First-principles data

1. Ag2HgGeS2Te2 (Fmm2, #42), with the lattice vectors of Ag2HgSnS2Te2: GGA-PBEsol D(E) averaged from about 0.2 eV below to about 0.2 eV above E_F 0.106 states/eV per atom
2. Zr3CoNi2Ga3 (P-62m, #189), with the lattice vectors of Zr3CoNi2Al3: r²SCAN D(E) averaged from about 0.2 eV below to about 0.2 eV above E_F 0.623 states/eV per atom
3. Zr4TaAl (Amm2, #38): PET-MAD-S 1.6 (machine-learned potential) Debye temperature (elastic) 236.7 K
4. Ca2AuO2I (R-3m): HSEsol calculated lowest direct bandgap 3.845 eV
5. Zr2Ti2PbSb (I4mm, #107): HSE06 formation energy -0.50 eV atom⁻¹
6. YCuNiP2 (I-4m2, #119): GGA-PBEsol D(E) averaged from about 0.2 eV below to about 0.2 eV above E_F 0.493 states/eV per atom, Drude ħω_p (rms average over x, y and z) 4.497 eV, in-plane Drude plasma frequency 3.746 eV, c-axis Drude plasma frequency 5.708 eV, ρ_0λ averaged over transport directions 11.81 10⁻¹⁶ Ω m², basal-plane ρλ 18.65 10⁻¹⁶ Ω m²
7. Ru2Pd4NiPtGe4 (I-42m, #121): GGA-PBEsol (remark: doubtful: the cell and its end members may not have kept one structure) ΔE_mix vs. P-4m2 RuPd2NiGe2 and P-4m2 RuPd2PtGe2 9.426 meV per atom
8. V2AgPd5 (I4/mmm, #139): PBEsol+DMFT (remark: not the ground state) calculated E_gap 0.00 eV
9. MgO2 (Pa-3): HSE06 calculated E_gap 6.29 eV [lab value: MgO2 (Pa-3): optical gap 4.41 eV (nanostructure, UV-Vis absorption)]
10. Ca3Y2LuRh6 (Cmmm, #65): optB88-vdW D(E) averaged from about 0.4 eV below to about 0.4 eV above E_F 0.410 states/eV per atom
11. WMnAl (I4mm, #107), with the lattice vectors of CrMnAl: HSE06 calculated E_gap 0.00 eV
12. NbTiMn4 (F-43m), on the lattice of HfTiMn4: LDA D(E) averaged from about 0.2 eV below to about 0.2 eV above E_F 1.803 states/eV per atom, max. atomic spin moment m_s 0.000 μ_B